{"formula": "Pd2Bi3", "sg": "I4/mmm, #139", "xc": "r2SCAN+rVV10", "volume per atom [Å^3/atom]": 23.3}
{"formula": "Ge6As2P6Se3", "sg": "P31m, #157", "xc": "r2SCAN+D4", "volume per atom [Å^3/atom]": 23.6}
{"formula": "TiNb2AlB8", "sg": "P6/mmm, #191", "xc": "r2SCAN meta-GGA", "volume per atom [Å^3/atom]": 8.9}
{"formula": "PaNb3O10", "sg": "P6/mmm, #191", "xc": "r2SCAN+rVV10", "volume per atom [Å^3/atom]": 13.3}
{"formula": "ZnAl", "sg": "P63/mmc, #194", "xc": "r2SCAN meta-GGA", "volume per atom [Å^3/atom]": 15.1}
{"formula": "Y3GaN2", "sg": "P63/mmc", "xc": "r2SCAN meta-GGA", "volume per atom [Å^3/atom]": 18.0}
{"formula": "Ga7N6", "sg": "R3m, #160", "xc": "r2SCAN meta-GGA", "volume per atom [Å^3/atom]": 11.9}
{"formula": "In2GeSiSe2", "sg": "R3m, #160", "xc": "HSE06+D3", "volume per atom [Å^3/atom]": 25.7}
{"formula": "RbBaBi", "sg": "P4/nmm, #129", "xc": "r2SCAN meta-GGA", "volume per atom [Å^3/atom]": 53.6}
{"formula": "LiScPb", "sg": "F-43m", "xc": "r2SCAN meta-GGA", "volume per atom [Å^3/atom]": 25.6}
{"formula": "chalcopyrite CuAlTe2", "xc": "r2SCAN+rVV10", "volume per atom [Å^3/atom]": 27.1}
{"formula": "Ca2(O2)F2", "sg": "P-1", "xc": "r2SCAN+rVV10", "volume per atom [Å^3/atom]": 12.8}
{"formula": "Ag2GeTe2Se", "sg": "Cmc21, #36", "xc": "r2SCAN+rVV10", "volume per atom [Å^3/atom]": 28.8}
{"formula": "TiSi2O3N2", "sg": "Cmcm, #63", "xc": "r2SCAN meta-GGA", "volume per atom [Å^3/atom]": 9.9}
{"formula": "Sr3Fe2TeO9", "sg": "P-3m1", "xc": "r2SCAN+U", "volume per atom [Å^3/atom]": 12.4}
{"formula": "Cu3GeS4", "sg": "I-42m, #121", "expt.": "Cu3GeS4 (C2/c): volume 28.57 Å³/atom (296 K, diffraction)", "xc": "r2SCAN+rVV10", "volume per atom [Å^3/atom]": 17.7}
{"formula": "In3Ir4Sb3Te6", "sg": "R3", "xc": "r2SCAN meta-GGA", "volume per atom [Å^3/atom]": 26.2}
{"formula": "Mg4ZnGe4Te9", "sg": "R3m, #160", "xc": "r2SCANh", "volume per atom [Å^3/atom]": 30.7}
{"formula": "Ca2HfSnN4", "sg": "R-3m, #166", "xc": "r2SCAN+rVV10", "volume per atom [Å^3/atom]": 12.9}
{"formula": "RbTlCdSe3", "sg": "C2/c, #15", "xc": "r2SCAN+rVV10", "volume per atom [Å^3/atom]": 32.2}
{"formula": "AcCrS3", "sg": "Pnma, #62", "xc": "HSE06 hybrid DFT", "volume per atom [Å^3/atom]": 21.5}
{"formula": "LaSbTe", "sg": "P4/nmm, #129", "xc": "r2SCAN+rVV10", "volume per atom [Å^3/atom]": 31.1}
{"formula": "Tl3BSe3", "sg": "P63/m", "expt.": "Tl3BSe3 (P21/m): volume 27.18 Å³/atom (diffraction)", "xc": "HSE06 hybrid DFT", "volume per atom [Å^3/atom]": 47.0}
{"formula": "CdAs", "sg": "Pbca, #61", "xc": "r2SCAN meta-GGA", "volume per atom [Å^3/atom]": 23.9}